Calculated properties

Compound, Symmetry, Case, Theory, Remark, Result, measured
Na2Hf3N4, R-3m, -, DFT (PBEsol), -, total magnetic moment per atom 0.00 μ_B/atom, -
PdCdSb, F-43m, -, DFT (r2SCAN), -, mean E_vac for a set of vacancies 0.99 eV, -
Zr8O2N7(0001) surface, R-3m, -, DFT (r2SCAN), -, workfunction 4.66 eV, -
TiOs3Si2, P-3m1, -, DFT (r2SCAN), -, atomic volume 13.2 Å³/atom, -
CaTe2O2F10, P-1, -, hybrid DFT (HSE06), -, theoretical band-gap energy 5.07 eV, -
CaAl2Si2-type BaCd2As2, -, -, "an optimally tuned hybrid (PBE-based, with a spin-orbit correction)", -, theoretical direct–fundamental bandgap difference (optimally tuned hybrid functional) 0.00 eV, -
NaBiSiO5(001) surface, P-1, on: anion, DFT (r2SCAN), -, anion-site hydrogen adsorption energy ΔE_ads -2.41 eV, -
HfBi2(100) surface, Pnnm, -, r²SCAN+rVV10, -, specific surface energy 0.88 J m⁻², -
ordered Ge0.75Si0.25, P3m1, -, DFT (r2SCAN), -, shear modulus 60 GPa; modulus of elasticity 142 GPa, -
Mo9Zn7Al20(111) surface, C2/m, -, DFT (r2SCAN), -, specific surface energy 1.97 J m⁻², -
CdInSbTe, Pmn2_1, -, r²SCAN+rVV10, -, total magnetic moment per atom 0.00 μ_B/atom, -
elpasolite Cs2NaScBr6(331) surface, Fm-3m, -, r²SCAN+rVV10, perhaps lowered by a distortion, specific surface energy 0.32 J m⁻², -
ordered In0.5Ga0.5N, Pna2_1, -, DFT (r2SCAN), -, ionisation energy of a hydrogen-like donor 11.2 meV; donor Bohr radius 55.0 Å; static dielectric constant for point-charge screening 11.7, -
Sr8Al12SnO24, Pm-3m, (111) surface, DFT (r2SCAN), may be polar, specific surface energy 1.22 J m⁻², -
digadolinium carbide (Gd2C), P-3m1, -, DFT (r2SCAN), -, largest atomic magnetic moment 7.13 Bohr magnetons; μ_0M 2.64 T; modulus of the electron spin polarization P(E_F) 85 %; magnetic energy difference ΔE = E_other − E_FM (lowest-energy other order) 36 meV per magnetic atom, "Gd2C (anti-CdCl2-type layered rhombohedral, R-3m): saturation moment per atom = 5.2 μB (single crystal, 2 K, vibrating sample magnetometry)"
CaGeI4(110) surface, Cmmm, -, DFT (r2SCAN), -, specific surface energy 0.08 J m⁻², -
Rb3Rh2I9(0001) surface, R3m, -, "band alignment (HSE06, as a correction to r²SCAN+rVV10)", -, limiting carrier injection barrier from rutile TiO2 (HSE06) -2.36 eV; hole barrier Φ_h from rutile TiO2 at the HSE06 level -2.36 eV; HSE06 conduction band offset at the most stable surface relative to rutile TiO2 0.71 eV, -
PdGeO3, Pnma, -, DFT (r2SCAN), -, total magnetic moment per atom 0.00 μ_B/atom, -
Tc5CoIr2, Amm2, -, DFT (r2SCAN), -, atomic volume 13.7 Å³/atom, -
CsTh2Te3, P-3m1, -, DFT (r2SCAN), -, atomic volume 37.9 Å³/atom, -
GdHf3Ti8O23Cl, P1, -, hybrid DFT (HSE06), -, theoretical band-gap energy 4.79 eV, -
LaSc2O4, C2/m, neutral vacant O site, DFT (r2SCAN), -, change in total cell magnetization due to one vacancy 1.51 Bohr magnetons, -
Gd2UO6, P-3m1, -, hybrid DFT (HSE06), -, atomic volume 13.1 Å³/atom, -
Mn8Co13Sb8, R3m, elements: metals, DFT (r2SCAN), -, energy cost of the most favourable interchange of two atoms of different species 1.05 eV, -
LiSrCaMg2AlN4, P21/m, -, DD-RSH-CAM with spin-orbit coupling, -, theoretical E_g^dir − E_g (DD-RSH-CAM) 0.00 eV, -
La4PaNb10Al20, I4/m, -, DFT (r2SCAN), -, ΔE_f -0.39 eV atom⁻¹, -
Ca3Mg2As2Te2, R-3m, -, hybrid DFT (HSE06), -, "theoretical smallest direct band-gap energy E_g,dir 2.80 eV; theoretical band gap including spin-orbit coupling 1.82 eV", -
Th2SnS5, Pnma, -, DFT (r2SCAN), -, ΔE_f -1.70 eV atom⁻¹, -
Ca2AgGaTe4, P2_1/m, -, hybrid DFT (HSE06), -, theoretical band-gap energy 1.49 eV, -
Ba24SbN7F24, Cm, -, r²SCANh, -, total magnetic moment per atom 0.00 μ_B/atom, -
iron distannide (FeSn2), I4/mcm, -, DFT (r2SCAN), -, bulk modulus 82 GPa, -
Cd2ZnPSCl, Cc, -, DFT (r2SCAN), -, crystallographic density D_x 4.30 g cm⁻³; energy relative to competing phases 55 meV/atom; cohesive energy 2.57 eV atom⁻¹, -